ScTi$_{4}$C$_{4}$O (space group P4$_{2}$/m, #84) / DFT-r2SCAN / ΔH$_{f}$ -1.46 eV/atom
2H-molybdenum disulphide (space group P6$_{3}$/mmc, #194), gap: own, wavelength: 365, period: 100, width: 30, height: 150 / r²SCAN+rVV10, with independent particles / film refractive index at 365 nm 2.96 / imaginary refractive index k of the film at 365 nm 2.16
Sr$_{18}$NiTi$_{8}$O$_{36}$ (space group Fmmm, #69) / DFT-r2SCAN / electronic contribution to the dielectric constant 4.80 / lowest Γ-point optical vibrational wavenumber 50 1/cm / maximum zone-center phonon frequency with LO-TO splitting 826 1/cm / zero-frequency birefringence 3.56 / lowest polar phonon frequency 54 1/cm
Cu2CdGeTe2S2 (space group C2), (101) surface / DFT-r2SCAN / specific surface energy 0.40 J m⁻²
Lu$_{3}$Mg$_{2}$AlTi$_{2}$O$_{12}$ (space group I4$_{1}$/acd, #142) / DFT-r2SCAN / ΔH$_{f}$ -3.46 eV/atom
β-Ti$_{3}$Au / DFT-r2SCAN / v$_{F}$ (rms) 2.19 10⁵ m/s / plasma frequency along the a axis 2.56 eV / plasma energy along the b direction 2.56 eV / plasma energy along the c direction 2.56 eV
NaLiCa$_{4}$Sb$_{2}$O$_{2}$ (space group P$\bar{4}$m2, #115) / DFT-HSE06 / HSE06 Fermi surface complexity factor for electrons 2.2 / minimum eigenvalue of the electron effective mass tensor at the HSE06 level 0.24 mₑ / m$_{e}$* (HSE06, heaviest direction) 5.18 mₑ / smallest HSE06-calculated vertical energy difference between the electron band and the next band near the CB edge 0.24 eV / assured Fermi surface complexity factor for electrons from HSE06 2.2 / assured conduction-band density of states effective mass at the HSE06 level 0.59 mₑ
SrNiH$_{3}$ (space group Pm$\bar{3}$m, #221) / DFT-r2SCAN / bulk modulus B 88 GPa
Ag$_{2}$MgSnTe$_{4}$ (space group I$\bar{4}$, #82), temperature: 300 / DFT-r2SCAN / lattice thermal conductivity along the most conductive direction at room temperature (BTE, r2SCAN) 1.26 W/(m·K) / r2SCAN-BTE orientationally averaged lattice thermal conductivity at room temperature in the isotopically pure limit 1.25 W/(m·K) / r2SCAN four-phonon scattering fraction for heat-carrying modes at room temperature 29 % / κ-weighted median phonon MFP (r2SCAN, BTE, 300 K) 73.3 nm / aa component of the lattice thermal conductivity tensor at room temperature (BTE with r2SCAN force constants) 1.26 W/(m·K) / BTE-calculated b-direction phonon thermal conductivity κ$_{ph}$ at room temperature in r2SCAN 1.26 W/(m·K)
Cd2Zn3InGa4As5S5 (space group Pmm2) / TASK / theoretical offset of the lowest direct gap above the band gap from the TASK meta-GGA 0.00 eV
Ti$_{3}$BeB$_{5}$ (space group P$\bar{6}$2m, #189) / DFT-r2SCAN / density 4.30 g cm⁻³ / decomposition energy (negative if stable) 18 meV atom⁻¹ / E$_{coh}$ per atom 6.38 eV/atom / DOS(E$_{F}$) 0.20 per eV per atom
Pb$_{2}$WO$_{5}$ (space group C2/m, #12), temperature: 900, bands: hse06, carriers: electrons, doping: 19 / r²SCAN's bands fitted to HSE06's (with spin-orbit coupling) / HSE06+SOC band gap of the bands used 3.88 eV
TiVRe$_{2}$ (space group Fm$\bar{3}$m, #225) / DFT-PBEsol / density 13.90 g cm⁻³ / decomposition energy (negative if stable) 5 meV atom⁻¹ / DOS(E$_{F}$) 0.52 per eV per atom
CuAgAsP$_{3}$ (space group P2$_{1}$/c, #14) / r²SCAN+rVV10 / modulus of rigidity 39 GPa / modulus of elasticity in tension 102 GPa
RhSn (space group P$\bar{6}$2m, #189), spin-orbit: if heavy / the Boltzmann equation for a metal (r²SCAN, scaled by Ziman's formula, with PBEsol's spin-orbit correction) / ρ$_{ph}$(77 K) from Ziman's formula (r2SCAN, with any SOC correction) 1.14 μΩ·cm
Y$_{4}$Al$_{2}$O (space group I4/mmm, #139) / DFT-r2SCAN / modulus of rigidity 41 GPa / modulus of elasticity in tension 104 GPa
CaTiNiPtBi2 (space group I212121), temperature: 300 / Boltzmann equation in PET-MAD, on a structure that the potential relaxed and DFT didn't / off-diagonal fraction κ$_{OD}$/κ$_{L}$ at room temperature (phonon Boltzmann transport, MLFF) 3.00 % / relative weight of the four-phonon channel in the scattering of phonons that carry heat, from MLIP-based Boltzmann transport at room temperature 7.0 % / MFP below which phonons contribute 50% of κ$_{lat}$ at room temperature (ML potential, BTE) 40.5 nm / lattice thermal conductivity along the a axis at room temperature from the Boltzmann transport equation with a machine learning interatomic potential 2.35 W/(m·K) / BTE-calculated LTC along the b axis at room temperature using a machine-learning force field (MLFF) 2.30 W/(m·K) / lattice thermal conductivity along the c axis at room temperature (BTE, MLIP) 2.06 W/(m·K)
β-tungsten carbide / DFT-r2SCAN / ΔH$_{f}$ 0.32 eV/atom [observed: WC (P-6m2): formation enthalpy -40.16 kJ/mol, or -0.2081 eV/atom (powder, 298.15 K, combustion calorimetry)]
La2ZnGeC6 (space group P-6m2) / DFT-PBEsol / mean atomic volume 14.5 A^3/atom
BaSrCeO$_{4}$ (space group Pmc2$_{1}$, #26) / DFT-HSE06 / theoretical minimum vertical gap between the valence and conduction bands 4.28 eV
Ni9In7Ga2 (space group P6/mmm) / DFT-r2SCAN / bulk modulus B 122 GPa
Sr$_{2}$CuTaO$_{6}$ (space group C2/m, #12) / r²SCAN+U / mean atomic volume 12.2 A^3/atom
Th2Zn17 (space group R-3m), (0001) surface, another cut / DFT-r2SCAN / specific surface energy 1.31 J m⁻²
Y3Mg3N5 (space group P63/mmc), (0001) surface / DFT-r2SCAN (remark: may be polar) / specific surface energy 1.75 J m⁻²
CuTaO$_{3}$ (space group C2/m, #12) / r²SCAN+U / bulk modulus B 63 GPa
TiV$_{3}$O (space group P4/nmm, #129) / DFT-r2SCAN / mean atomic volume 11.9 A^3/atom
Mg$_{5}$ZrTa$_{2}$N$_{8}$ (space group P$\bar{1}$, #2) / DFT-HSE06 / theoretical bandgap 1.90 eV
YMnGa (space group P$\bar{6}$2m, #189) / DFT-r2SCAN / ΔH$_{f}$ -0.52 eV/atom
thallium(I) oxide (space group R$\bar{3}$m, #166) / HSE06 with spin-orbit coupling / theoretical bandgap 0.84 eV
ZnH2 (space group P42/mnm), carriers: electrons / full matrix elements in PBEsol, on HSE06's bands / μ$_{e}$ from full e–ph matrix elements 920 cm2/V·s
CsFeO$_{2}$ (space group I$\bar{4}$2d, #122) / r²SCAN+U / bulk modulus B 62 GPa
Ti$_{6}$Fe$_{15}$Si$_{7}$ (space group R$\bar{3}$, #148), double counting: fixed, bands: r2scan, kelvin: 600 / r²SCAN+DMFT at 600 K with a fixed double counting / sensitivity of the electrical resistivity to a factor-of-ten decrease in the assumed scattering rate 61 %